First-principles data

NaAcAlNbO₆ in No. 146 | the RPA on the bulk modulus (on PBEsol's orbitals) | B_RPA 194 GPa
TaNbO4 in P21 | the RPA on the bulk modulus (on r2SCAN's orbitals) | B_RPA 245 GPa
AlB2-type ZrB₂ | the RPA on the bulk modulus (on r2SCAN's orbitals) | B_RPA 246 GPa [observed: bulk modulus = 215 GPa (AlB2 type)]
TaNbPd in No. 129 | the RPA on the bulk modulus (on r2SCAN's orbitals) | B_RPA 208 GPa
ThGaSi in No. 109 | the RPA on the bulk modulus (on r2SCAN's orbitals) | B_RPA 112 GPa
WSi in P4/nmm | the RPA on the bulk modulus (on r2SCAN's orbitals) | B_RPA 248 GPa
calcite-type AlBO₃ | the RPA on the bulk modulus (on r2SCAN's orbitals) | B_RPA 220 GPa [observed: bulk modulus = 207.2 GPa (synchrotron powder XRD in a diamond anvil cell at room temperature)]
Ga₂SiTe in No. 122 | the RPA on the bulk modulus (on r2SCAN's orbitals) | B_RPA 64 GPa
NiRuCuZn₃ in No. 38 | the RPA on the bulk modulus (on r2SCAN's orbitals) | B_RPA 150 GPa
TaReB in No. 63 | the RPA on the bulk modulus (on r2SCAN's orbitals) | B_RPA 322 GPa
ScVCoB₆ in No. 55 | the RPA on the bulk modulus (on r2SCAN's orbitals) | B_RPA 242 GPa
MoTcC2 in R-3m | the RPA on the bulk modulus (on r2SCAN's orbitals) | B_RPA 352 GPa
Sc2ZrO in Cmmm | the RPA on the bulk modulus (on r2SCAN's orbitals) | B_RPA 104 GPa
ReN in No. 194 | the RPA on the bulk modulus (on r2SCAN's orbitals) | B_RPA 363 GPa
Ti₃MoAl₂ in No. 123 | the RPA on the bulk modulus (on r2SCAN's orbitals) | B_RPA 129 GPa
Cs₂RbScF₆ in No. 225 | the RPA on the bulk modulus (on r2SCAN's orbitals) | B_RPA 38 GPa
rocksaline MgWN₂ | the RPA on the bulk modulus (on r2SCAN's orbitals) | B_RPA 274 GPa
Y₂Rh₃AuHg₂ in No. 65 | the RPA on the bulk modulus (on r2SCAN's orbitals) | B_RPA 136 GPa
ScNiCuGa in F-43m | the RPA on the bulk modulus (on r2SCAN's orbitals) | B_RPA 129 GPa
La2Th4O11 in Cm | the RPA on the bulk modulus (on r2SCAN's orbitals) | B_RPA 165 GPa
Nb4C3N in R-3m | the RPA on the bulk modulus (on r2SCAN's orbitals) | B_RPA 313 GPa